First-principles data

When monoclinic Al$_{4}$NPSb$_{2}$ (space group Pm, monoclinic) is calculated with r²SCAN, the Sb-site bond length averaged over the 4 nearest neighbours is 2.651 Å.
We ran r²SCAN on hexagonal SiGe (space group P6$_{3}$mc, hexagonal) (+1% biaxial (10$\bar{1}$0) strain at constant perpendicular cell length) and found that its lowest q = 0 optical phonon frequency ν$_{opt}$ (minus sign if imaginary) is 68.17 cm⁻¹.
When rhombohedral Pb$_{3}$Zn$_{2}$S$_{5}$ (space group R$\bar{3}$m, rhombohedral) is calculated with PET-OMAD-S (machine-learned potential), the Hill shear modulus is 18.07 GPa, the E$_{VRH}$ is 49.85 GPa, the C$_{11}$ is 82.44 GPa, the C$_{12}$ is 63.68 GPa, the C$_{13}$ is 54.01 GPa and the C$_{33}$ is 116.8 GPa.
We ran HSE06 on TaVNi6 (space group Cmmm) and found that its lowest q = 0 optical phonon frequency ν$_{opt}$ (minus sign if imaginary) is 116.6 cm⁻¹.
When monoclinic Cd$_{4}$SSe$_{3}$ (space group Pm, monoclinic) is calculated with PET-OMat-S (machine-learned potential), the lowest q = 0 optical phonon frequency ν$_{opt}$ (minus sign if imaginary) is 35.33 cm⁻¹.
We ran PBEsol on ZnSc2Hf (space group P4/mmm) (remark: without LO-TO splitting) and found that its top zone-centre optical mode is 197 cm⁻¹.
We ran PBEsol on In2Al5Sb7 (space group R3m) and found that its hole conductivity effective mass (directional harmonic mean) is 0.130 m0, its Hill shear modulus is 26.32 GPa, its E$_{VRH}$ is 67.22 GPa, its C$_{11}$ is 89.91 GPa and its C$_{12}$ is 32.72 GPa.
When thortveitite-type In$_{2}$Ge$_{2}$O$_{7}$ is calculated with HSE06, the computed minimum vertical band gap is 3.888 eV. Experimentally, In2Ge2O7 (C2/m) has a band gap of 4.43 eV.
We ran Hartree-Fock on Ca2AlNbO6 (space group I4/m) (remark: without LO-TO splitting) and found that its top zone-centre optical mode is 939 cm⁻¹.
We ran r²SCAN on monoclinic SrMoO$_{4}$ (space group C2/c, monoclinic) and found that its mean atomic volume is 14.5 Å³/atom. Experimentally, SrMoO4 (I41/a) has a volume of 14.64 Å³/atom (298 K, diffraction).
When rhombohedral Pt$_{3}$Al (space group R$\bar{3}$m, rhombohedral) is calculated with PET-OMat-S (machine-learned potential), the mean atomic volume is 15.0 Å³/atom.
We ran rev-vdW-DF2 on trigonal HfSnS$_{2}$Se$_{2}$ (space group P$\bar{3}$m1, trigonal) and found that its C$_{44}$ is 11.37 GPa and its ν (Hill average) is 0.227.